First-principles data

| compound | space group | system | method | remark | result | lab value |
|---|---|---|---|---|---|---|
| LuCu6Al6 | Immm | -1.6% biaxial strain in the (001) plane | PBE | - | longest Cu–X distance (X = first-shell neighbor) 2.683 angstrom; out-of-plane strain ε$_{⊥}$ for the (001) orientation 0.981 % | - |
| tetragonal nickel yttrium oxide (NiY$_{2}$O$_{4}$) | I4/mmm, tetragonal | - | r2SCAN | - | heat of formation -2.93 eV/atom | - |
| sylvite (KCl) | - | - | r2SCAN | - | volume 31.1 Å³ per atom | volume 31.15 Å³/atom (diffraction) |
| orthorhombic gallium aluminum antimonide (GaAl$_{2}$Sb$_{3}$) | Imm2, orthorhombic | - | HSE06 | - | calculated band gap 1.46 eV | - |
| monoclinic cobalt nickel silicide (Co$_{3}$NiSi$_{8}$) | C2/m, monoclinic | +1.5% biaxial strain in the (100) plane | RPBE | - | DOS within ~0.4 eV of E$_{F}$ 0.275 states/eV per atom | - |
| MoSSe | P-6m2 | +0.5% uniaxial strain along [0001] | GFN1-xTB (tight binding) | doubtful: it relaxed to a cell whose proportions differ from the given one's by over 8% | volume 19.1 Å³ per atom | - |
| orthorhombic tungsten titanium oxide (WTi$_{3}$O$_{8}$) | C222, orthorhombic | +1.5% biaxial strain in the (010) plane | PW91 | - | net spin moment 0.10 Bohr magnetons per atom | - |
| CoMoS$_{2}$Se$_{2}$ | - | free-standing 2D crystal, -3% uniaxial strain in its plane, at right angles to a shortest lattice vector | PBE | - | DOS within ~0.2 eV of E$_{F}$ 0.568 states/eV per atom; spin polarization P close to the Fermi level 62.22 %; maximum spin magnetic moment on a single atom 0.734 μ_B; elastic strain energy 5.439 meV/atom; in-plane uniaxial stress (+ tensile, − compressive) -1.727 N/m | - |
| monoclinic Fe$_{2}$Co$_{3}$PtNi$_{6}$ intermetallic | Pm, monoclinic | +1% biaxial strain in the (010) plane | PBEsol | - | net spin moment 1.19 Bohr magnetons per atom | - |
| TiSSe | R3m | on the lattice of MoSSe | LAK | - | calculated band gap 0.27 eV | - |
| monoclinic Zn$_{2}$CdGa$_{2}$GeO$_{8}$ | Cm, monoclinic | -0.5% uniaxial strain along [010] | HSE06@PBE | - | calculated direct band gap 2.305 eV | - |
| trigonal SnReS$_{2}$Se$_{2}$ | P3m1, trigonal | - | PBE+D3(BJ) | - | total density of states (TDOS) at E$_{F}$ 0.487 states/eV per atom | - |
| CaCl2 | P42/mnm | at 3 GPa | MACE-MPA-0 (machine-learned potential) | - | volume 27.0 Å³ per atom | CaCl2 (Pnnm) at ambient pressure: volume 28.09 Å³/atom (diffraction) |
| monoclinic palladium platinum telluride (PdPtTe$_{2}$) | C2/m, monoclinic | - | PBE+D3(BJ) | - | volume 22.2 Å³ per atom | - |
| Fe2Co2Ni | R3m | on the lattice of Fe2Co2Pt | PBEsol | - | net spin moment 1.86 Bohr magnetons per atom | - |
| trigonal GaAl$_{5}$PAs$_{5}$ | P3m1, trigonal | -2.25% biaxial strain in the (0001) plane | GFN1-xTB (tight binding) | - | volume 16.8 Å³ per atom | - |
| La3LuO4Cl4 | I4mm | - | PBE | - | electron effective mass m* 0.96 m0 | - |
| orthorhombic GdAu$_{2}$Al intermetallic | Pnma, orthorhombic | - | PBE+U | - | maximum spin magnetic moment on a single atom 6.940 μ_B | - |
| cubic praseodymium vanadium oxide (PrVO$_{3}$) | Pm$\bar{3}$m, cubic | - | SCAN | doubtful: the run may have ended in a false, metastable or unconverged electronic or spin state | DOS within ~0.2 eV of E$_{F}$ 1.499 states/eV per atom; spin polarization P close to the Fermi level 99.98 % | - |
| trigonal lanthanum yttrium lutetium oxide (La$_{2}$Y$_{2}$Lu$_{2}$O$_{9}$) | P3m1, trigonal | - | MACE-MPA-0 (machine-learned potential) | without LO-TO splitting | highest optical phonon frequency at Γ 542 cm^-1 | - |
| monoclinic yttrium scandium nitride (YSc$_{5}$N$_{6}$) | P2/m, monoclinic | - | HSE06 | - | calculated direct band gap 0.880 eV | - |
| trigonal Ga$_{3}$SbAs$_{2}$ | P3m1, trigonal | - | PET-OMat-S (machine-learned potential) | - | volume 25.9 Å³ per atom | - |
| hexagonal molybdenum nitride (MoN) | P6$_{3}$mc, hexagonal | - | PBEsol | - | volume 11.5 Å³ per atom | - |
| GeSiC2 | R3m | - | PET-MAD-S 1.6+D3(BJ) (machine-learned potential) | - | heat of formation -0.01 eV/atom | - |